Computed values

At the r2SCAN level, ZrNi2Ag3 [P6/mmm] shows a minimum optical phonon frequency ω_min at the Γ point (imaginary modes negative) of -73.86 cm⁻¹.
At the rev-vdW-DF2 level, lutetium rhodium fluoride (LuRhF6) [R-3] shows a calculated Eg of 1.89 eV.
According to rev-vdW-DF2, ordered Sn0.5Ge0.5O [P4/nmm] (+2% uniaxial strain along [100], other dimensions held) has a calculated Eg of 1.20 eV.
According to r2SCAN, monoclinic Cu2SiS3 [Cc] (+2.4% uniaxial strain along [001]) has a strain energy per atom of 3.323 meV atom⁻¹ and an axial stress under uniaxial loading (tensile positive) of 2.558 GPa.
At the MS-B86bl level, intermetallic LaIrNi [Imma] shows a DOS within ~0.2 eV of EF of 0.702 states/eV per atom.
According to HSE06+D3(BJ), gallium selenide (GaSe) [P63/mmc] (on the lattice of GaS) has a calculated Eg of 1.49 eV. In the lab, unstrained GaSe (P63/mmc) shows a band gap of 2.01 eV (295 K, photoluminescence peak).
According to PBEsol, strontium calcium sulfide (SrCa2S3) [P-3m1] has a formation enthalpy of -2.19 eV atom⁻¹.
According to PBEsol, K3Na6As2P [Immm] (+3% biaxial strain in the (010) plane, other dimensions held) has a minimum optical phonon frequency ω_min at the Γ point (imaginary modes negative) of 30.54 cm⁻¹.
At the LDA level, magnesium zinc telluride (Mg2ZnTe3) [P-3m1] (remark: doubtful: it includes the strain energy of another functional's geometry) shows a formation enthalpy of -0.57 eV atom⁻¹.
At the PBEsol level, Cd2MgHg2ZnS6 [Cm] (-3% biaxial strain in the (001) plane, other dimensions held) shows a strain energy per atom of 19.22 meV atom⁻¹ and a mean biaxial stress (tension positive) of -4.639 GPa.
According to r2SCAN, ordered GaAs0.5Sb0.5 [Cm] has a minimum optical phonon frequency ω_min at the Γ point (imaginary modes negative) of 50.29 cm⁻¹.
At the GAM level, magnesium mercury telluride (MgHg2Te3) [P3m1] shows an incompressibility of 27 GPa.
According to r2SCAN, cesium potassium cobalt selenide (Cs2KCo3Se6) [C2/m] (-2.4% biaxial strain in the (100) plane) has a strain energy per atom of 8.178 meV atom⁻¹ and a mean biaxial stress (tension positive) of -2.458 GPa.
According to r2SCAN-L, Sr3Be3SbAs2H3 [R3] has a mh* (harmonic average over directions) of 0.780 m_0 and a ΔH_mix relative to SrBeAsH (P3m1) and SrBeSbH (P3m1) of 7.965 meV atom⁻¹.
According to AM05, MoAu5 [Cmmm] (remark: not the ground state; doubtful: it includes the strain energy of another functional's geometry) has a formation enthalpy of 0.29 eV atom⁻¹.
According to r2SCAN, γ′-Ni4N (+2.4% biaxial strain in the (001) plane, other dimensions held) has a minimum optical phonon frequency ω_min at the Γ point (imaginary modes negative) of 137.6 cm⁻¹.
According to HSE06, CuAs3O8 [C2/m] (remark: doubtful: it relaxed to a cell whose proportions differ from the given one's by over 8%) has a calculated minimum direct energy gap of 1.658 eV and a mh* (harmonic average over directions) of 7.872 m_0.
At the MACE-MPA-0 (machine-learned potential) level, Pd [Fm-3m] (+3.6% uniaxial strain along [110], other dimensions held) shows a strain energy per atom of 11.96 meV atom⁻¹ and an axial stress under uniaxial loading (tensile positive) of 6.402 GPa.
At the HSE06 level, calcium tantalum nitride (Ca2TaN3) [C2/c] shows a calculated minimum direct energy gap of 2.835 eV.
According to TASK, barium zirconium platinum oxide (Ba2ZrPtO6) [Fm-3m] (remark: doubtful) has a me* of 0.40 m_0.
According to BEEF-vdW, calcium tin arsenide (Ca4SnAs) [P4/mmm] has a calculated Eg of 0.00 eV.
According to PBEsol, Rb2HfCl2Br4 [C2/m] (remark: without LO-TO splitting) has a highest optical phonon frequency at Γ of 292 cm⁻¹.
According to r2SCAN+D4, Zn2CdSe2Te [Cmc21] has a mh* (harmonic average over directions) of 0.294 m_0.
At the r2SCAN+D4 level, In7N2P5 [R3m] shows a formation enthalpy of -0.16 eV atom⁻¹.